Computed values

cubic Mg<sub>16</sub>ScAl<sub>12</sub> (space group #217) | r2SCAN meta-GGA | ΔE<sub>f</sub>: -0.1 eV atom⁻¹
SiGe (space group P3m1), neutral Ge vacancy, 36-atom cell | DFT-LDA (remark: doubtful) | total spin moment per cell: 0.494 μB | maximum site-projected spin moment: 0.083 μB
rhombohedral ordered Sn<sub>0.25</sub>Si<sub>0.25</sub>Ge<sub>0.5</sub> (space group #160) | DFT (PBEsol) | a: 4.116 Å | cell parameter along the c axis: 20.25 Å | theoretical density: 4.897 g/cc | average nearest-neighbor distance: 2.459 Å | minimum pair distance r<sub>min</sub> (H atoms omitted): 2.388 Å
triclinic NbTa<sub>2</sub>VSe<sub>8</sub> (space group #2) | DFT (PBEsol) (remark: not the ground state) | N(E) within ~0.4 eV of E<sub>F</sub>: 0.607 states/eV per atom | spin polarisation of the electronic states near the Fermi level: 12.76 % | maximum site-projected spin moment: 1.343 μB | mixing enthalpy with respect to C2/m NbV<sub>3</sub>Se<sub>8</sub> and C2/m NbTa<sub>3</sub>Se<sub>8</sub>: 0.479 meV atom⁻¹
Hg5S4Se (space group I-4m2), (100) surface, 6.3 Å film | DFT (PBEsol) | IP: 5.4 eV
monoclinic In<sub>2</sub>Ga<sub>2</sub>MgCdO<sub>8</sub> (space group #6) | MACE-MPA-0+D3(BJ) (machine-learned potential) | average volume per atom: 12 A^3/atom
diamond (C), (111) surface, H-terminated 6.2 Å slab | PW91 | IP: 3.9 eV
tetragonal InSi<sub>2</sub>VO<sub>8</sub> (space group #119), neutral vanadium-on-silicon antisite (site 1 of 2), 36 atoms per supercell | PBE+U | total spin moment per cell: 1 μB | maximum site-projected spin moment: 0.728 μB
monoclinic ordered W<sub>0.5</sub>Mo<sub>0.5</sub> (space group #12) | r2SCAN meta-GGA | a: 9.992 Å | length of lattice vector b: 3.157 Å | cell parameter along the c axis: 8.948 Å
rhombohedral ordered Ga<sub>0.5</sub>Al<sub>0.5</sub>Sb (space group #160) | HSE06@PBE | theoretical direct band gap: 1.018 eV
(110)-oriented orthorhombic ZrMoSi surface (space group #69), 4.4 Å thin film | DFT (PBE) | average nearest-neighbor distance: 2.559 Å | separation of the film's two opposite outermost atomic planes: 3.129 Å | separation of the closest pair of atoms: 2.347 Å
trigonal PbBr<sub>2</sub> (space group #156) | HSE06@PBE | theoretical direct band gap: 3.308 eV; vs lab value: PbBr2 (Pnma): optical gap 3.93 eV (8 K, two-photon excitation spectroscopy)